First-principles data

Within r2SCAN, Sr10As2Se7 (space group C2/m) is found to have a volume of 31.9 A^3/atom.
orthorhombic platinum silicide was studied in revTPSS, where its volume equals 14.8 A^3/atom. When PtSi (Pnma) is measured, the volume is 14.79 Å³/atom (diffraction).
NaBiNiWO6 (space group #4) was studied in HSE06, where its volume equals 11.8 A^3/atom.
Li4Sn (space group #166) was studied in r²SCAN+rVV10, where its volume equals 17.8 A^3/atom.
Co3NiCu8 (space group P-3m1) was studied in r2SCAN, where its volume equals 11.3 A^3/atom.
MgCN2 (magnesium cyanamide) (space group #122) was studied in r²SCAN+rVV10, where its volume equals 7.6 A^3/atom.
Within r²SCAN+rVV10, RbGe4BSe10 (space group I-4) is found to have a volume of 34.2 A^3/atom.
Within r2SCAN, Li18Cd11In2Sn9S39 (space group P1) is found to have a volume of 23.1 A^3/atom.